Calculated properties

Compound  Space group  Case  expt.  Functional  E_vac − EF [eV]
rhombohedral FeCo  R3̄m  (112̄0) face, 6.3 Å thick film  -  PBE  4.23
HgTe  I-4m2  (100) surface, 5.9 Å film  HgTe (F-43m): work function = 5.9 eV  PBE  4.87
hcp Ru  P6₃/mmc  (0001) face, 8.6 Å thick film  work function = 5.51 eV ((0001) face)  PBE  5.01
Ge4Te3Se  -  Sb substituting for Te (site 2 of 2) in a sheet, 8.33% Sb  -  PBE  4.31
Sn₂Ge₂H  -  nanosheet, bromine replacing the outermost hydrogen  -  PBE+D3(BJ)  5.45
TiH₂  -  (110)-oriented slab, thickness: approx. 8 Å  -  PBE+SOC  3.17
orthorhombic PdSeS  Pca2₁  (100) face, 5.7 Å thick film  -  PBEsol  4.94
TaMoN2  P-3m1  (10-10) surface, 5.0 Å film  -  PBEsol  4.67
orthorhombic Ta₂HfC₃  Immm  (010) face, 6.7 Å thick film  -  PBEsol  3.42
MoRu  P-6m2  (11-20) surface, 6.8 Å film  -  PBEsol  4.24
hexagonal Pt₂Si₃  P6₃/mmc  (0001) face, 18.1 Å thick film  -  PBE  4.33
orthorhombic NiRuGe₂  Pmn2₁  (010) face, 17.0 Å thick film  -  PBE  4.49
HfMoN2  P-6m2  (11-20) surface, 5.4 Å film  -  AM05  3.27
orthorhombic WTe₂  Pmn2₁  nanosheet, 2-layer slab  WTe2 (Pmn21): work function = 4.9 eV ((001) face, laser ARPES)  PBE  4.21
hexagonal SiC  P6₃/mmc  (112̄0) face, 8.6 Å thick film  SiC (phase not stated): work function = 3.5 eV (thermionic emission)  r2SCAN  5.52
tetragonal Al₂RhRu  P4/mmm  (110) face, 10.6 Å thick film  -  PBE  4.73